Simulation summary

- NiOs₃Sc₂ (R-3m, No. 166): r²SCAN mean atomic volume 15.8 Å³/atom
- NNi₃Zn (Cmcm, No. 63): r²SCAN mean atomic volume 10.2 Å³/atom
- Ga₂InP₃ (Cmc2₁, No. 36): r²SCAN+rVV10 mean atomic volume 21.7 Å³/atom
- Al4Si4C7 (R-3m): r²SCAN mean atomic volume 10.8 Å³/atom
- InZn₃ (P6₃/mmc, No. 194): r²SCAN+rVV10 mean atomic volume 17.3 Å³/atom
- Al₂As₄CdSi (I-4, No. 82): r²SCAN mean atomic volume 23.4 Å³/atom
- CrMoO₃ (R-3, No. 148): r²SCAN+U mean atomic volume 10.8 Å³/atom
- alpha-CdCs₂I₄ (P2₁/m, No. 11): r²SCAN+rVV10 mean atomic volume 47.4 Å³/atom [lab value: volume 48.51 Å³/atom (diffraction)]